DFT results

* InAlSiO$_4$ (#33): r²SCAN with independent particles and HSE06's gap, at long wavelengths static birefringence Δn (IPA) 0.193, index of refraction n(λ → ∞) at the independent-particle level 1.91
* YOBr$_3$ (#4): r²SCAN+rVV10 with independent particles and HSE06's gap, at long wavelengths static birefringence Δn (IPA) 0.683, index of refraction n(λ → ∞) at the independent-particle level 2.17
* pyrochlore Y2Ti2O7 (Fd-3m): r²SCAN with independent particles and HSE06's gap, at long wavelengths static birefringence Δn (IPA) 0.000, index of refraction n(λ → ∞) at the independent-particle level 2.18; vs measured: refractive index = 2.34 (quoted bulk value)
* LiCuS (#194): r²SCAN+rVV10 with independent particles and HSE06's gap, at long wavelengths static birefringence Δn (IPA) 0.317, index of refraction n(λ → ∞) at the independent-particle level 2.57
* SnTaNF$_4$ (#75): r²SCAN with independent particles and HSE06's gap, at long wavelengths static birefringence Δn (IPA) 0.391, index of refraction n(λ → ∞) at the independent-particle level 1.90
* BaMgSbH (#129): r²SCAN with independent particles and r²SCAN's gap, at long wavelengths static birefringence Δn (IPA) 0.033, index of refraction n(λ → ∞) at the independent-particle level 2.85
* NaCaTaSe2S2 (Pnma): r²SCAN+rVV10 with independent particles and HSE06's gap, at long wavelengths static birefringence Δn (IPA) 0.027, index of refraction n(λ → ∞) at the independent-particle level 2.24
* CsMoAsO$_6$ (#62): r²SCAN with independent particles and HSE06's gap, at long wavelengths static birefringence Δn (IPA) 0.082, index of refraction n(λ → ∞) at the independent-particle level 2.19
* MgTeCl$_6$ (#162): r²SCAN+rVV10 with independent particles and G0W0's gap, at long wavelengths static birefringence Δn (IPA) 0.048, index of refraction n(λ → ∞) at the independent-particle level 1.86
* Ba$_3$HfS$_5$ (#123): r²SCAN+rVV10 with independent particles and HSE06's gap, at long wavelengths static birefringence Δn (IPA) 0.049, index of refraction n(λ → ∞) at the independent-particle level 2.38
* Na$_4$P$_2$Se$_6$ (#64): r²SCAN+rVV10 with independent particles and HSE06's gap, at long wavelengths static birefringence Δn (IPA) 0.139, index of refraction n(λ → ∞) at the independent-particle level 2.28
* hexagonal NaNbTe2 (No. 187): r²SCAN+rVV10 with independent particles and G0W0's gap, at long wavelengths static birefringence Δn (IPA) 0.819, index of refraction n(λ → ∞) at the independent-particle level 3.68
* Na5As2H (P4mm): r²SCAN with independent particles and r²SCAN's gap, at long wavelengths static birefringence Δn (IPA) 0.135, index of refraction n(λ → ∞) at the independent-particle level 2.54
* LiGe$_2$N$_3$ (#44): r²SCAN+rVV10 with independent particles and HSE06's gap, at long wavelengths static birefringence Δn (IPA) 0.016, index of refraction n(λ → ∞) at the independent-particle level 2.15
* Cd$_2$ZnTe$_3$ (#9): r²SCAN+rVV10 with independent particles and r²SCAN+rVV10's gap, at long wavelengths static birefringence Δn (IPA) 0.011, index of refraction n(λ → ∞) at the independent-particle level 2.81
* SbSeI (#62): r²SCAN+rVV10 with independent particles and r²SCAN+rVV10's gap, at long wavelengths static birefringence Δn (IPA) 0.629, index of refraction n(λ → ∞) at the independent-particle level 3.37
* CsLuCdSe$_3$ (#63): r²SCAN with independent particles and HSE06's gap, at long wavelengths static birefringence Δn (IPA) 0.137, index of refraction n(λ → ∞) at the independent-particle level 2.30
* BaPd2S4 (P21/m): r²SCAN+rVV10 with independent particles and HSE06's gap, at long wavelengths static birefringence Δn (IPA) 0.127, index of refraction n(λ → ∞) at the independent-particle level 2.95
* Ag2PdCl4 (P4/mmm): r²SCAN+rVV10 with independent particles and HSE06's gap, at long wavelengths static birefringence Δn (IPA) 0.211, index of refraction n(λ → ∞) at the independent-particle level 2.08
* NbTeI (#160): r²SCAN+rVV10 with independent particles and G0W0's gap, at long wavelengths static birefringence Δn (IPA) 0.799, index of refraction n(λ → ∞) at the independent-particle level 3.63
* SrSbO$_3$ (#14): r²SCAN with independent particles and HSE06's gap, at long wavelengths static birefringence Δn (IPA) 0.019, index of refraction n(λ → ∞) at the independent-particle level 2.25
* CdBr$_2$ (#186): r²SCAN+rVV10 with independent particles and HSE06's gap, at long wavelengths static birefringence Δn (IPA) 0.029, index of refraction n(λ → ∞) at the independent-particle level 2.00; vs measured: CdBr2 (R-3m): refractive index = 2.027 (at 589 nm, middle principal value)
* Ca2Al3O6 (I-43m): r²SCAN with independent particles and HSE06's gap, at long wavelengths static birefringence Δn (IPA) 0.000, index of refraction n(λ → ∞) at the independent-particle level 1.94
* MgIn$_2$SnP$_4$ (#111): r²SCAN+rVV10 with independent particles and r²SCAN+rVV10's gap, at long wavelengths static birefringence Δn (IPA) 0.006, index of refraction n(λ → ∞) at the independent-particle level 3.07
* α-BaCu$_2$S$_2$: r²SCAN+rVV10 with independent particles and HSE06's gap, at long wavelengths static birefringence Δn (IPA) 0.180, index of refraction n(λ → ∞) at the independent-particle level 2.72
* GeSiHI (#156): r²SCAN with independent particles and r²SCAN's gap, at long wavelengths static birefringence Δn (IPA) 0.313, index of refraction n(λ → ∞) at the independent-particle level 2.63
* InGaSe$_2$ (#160): r²SCAN+rVV10 with independent particles and HSE06's gap, at long wavelengths static birefringence Δn (IPA) 0.089, index of refraction n(λ → ∞) at the independent-particle level 2.73